Computed values

| compound | space group | case | functional | remark | result | lab value |
|---|---|---|---|---|---|---|
| Ba2LaTaO6 | C2/m | - | HSE06@PBE | - | computed bandgap energy 5.39 eV | - |
| Si3C (1 1 0) | Imm2 | 6.5 Å film | LDA | doubtful: it includes the strain energy of another functional's geometry | surface energy γ 1.79 J/m^2 | - |
| CuPt-ordered In2AsSb (11-20) | - | 4.5 Å film | RPBE | - | electron affinity 3.44 eV | - |
| MgGa2GeN4 | I-4 | neutral missing Ge atom, 40-atom cell, from the pure elements | r2SCAN+D3(BJ)-ATM | - | energy of formation 8.55 eV | - |
| α-sodium ferrite (11-20) | R-3m | 9.2 Å film | PBE | not the ground state | E_vac − E_VBM 3.52 eV | - |
| Pt3Se2S4 | - | atomically thin sheet | PET-MAD-S 1.6 (machine-learned potential) | - | formation energy from the elements -0.45 eV per atom | - |
| NbMoReS6 | Cm | - | PBE | - | directional harmonic mean hole mass ⟨1/mh*⟩⁻¹ 0.853 m_e | - |
| hafnium zirconate (0 1 0) | P2_1/m | 7.1 Å film | PBEsol | - | E_vac − E_VBM 5.85 eV | - |
| TiTaSi4 | F222 | neutral Ti-on-Ta antisite, 36-atom cell | WC | - | electronic density of states near the Fermi level (within about 0.4 eV) 0.282 states/eV per atom | - |
| MoWSeTe3 | Pmm2 | - | PBE | doubtful | directional harmonic mean hole mass ⟨1/mh*⟩⁻¹ 0.697 m_e | - |
| TiNiSi2 (1 0 0) | Pmn2_1 | 9.5 Å film | PBEsol | - | surface energy γ 1.60 J/m^2 | - |
| CuPt-type InGaP2 | - | neutral missing P atom (next to 1 Ga and 3 In), 28-atom cell, from the pure elements | PET-OMat-S (machine-learned potential) | - | energy of formation 1.72 eV | - |
| Ir7Pt | Cmmm | Ga atom occupying a Pt lattice site, 1 in 4 | PBEsol | - | ΔE_sub -0.68 eV | - |
| TaMoTe4 | P-6m2 | neutral missing Te atom (next to 3 Ta), 24-atom cell, from the pure elements | rev-vdW-DF2 | - | energy of formation 2.38 eV | - |
| titanium monosilicide (1 0 0) | Cmmm | 5.5 Å film | WC | - | work function 3.75 eV | - |
| hafnium(IV) oxide (1 0 0) | P4_2/nmc | 10.7 Å film | PBE | doubtful: it includes the strain energy of another functional's geometry | surface energy γ 1.02 J/m^2 | - |
| Bi2VSbO8 | P-1 | - | HSE03 | doubtful: it includes the strain energy of another functional's geometry | mixing energy relative to BiSbO4 and BiVO4 in the C2/c structure 11.41 meV atom⁻¹ | - |
| hcp Pt | P63/mmc | (11-20) surface, 6.9 Å film | MEAM (force field) | - | surface energy γ 1.92 J/m^2 | Pt (Fm-3m): mean surface energy 2.28 J/m² (polycrystal) |
| lithium metaniobate | C2/m | - | HSE06 | - | computed bandgap energy 5.14 eV | LiNbO3 (R3c): band gap 4.0 eV (approximate value) |
| FeCoO4 | P2/m | - | PBE+D3(BJ) | - | mean atomic volume 10.3 Å3/atom | - |
| In4AlP5 | R3m | - | PBE | - | electron band mass 0.07 m_e | - |
| In2TeSe | Cm | atomically thin sheet, 2 layers | PBE+D3(BJ) | doubtful | E_vac − E_VBM 5.18 eV | - |
| Cu2TlTe2 | I4/mmm | - | PBEsol | - | unit-cell edge length a 3.912 angstrom; cell length c 15.31 angstrom | c = 15.21 Å (single crystal, single-crystal X-ray diffraction) |
| NiCu3 | Fm-3m | - | r2SCAN | - | electronic density of states near the Fermi level (within about 0.4 eV) 0.447 states/eV per atom | - |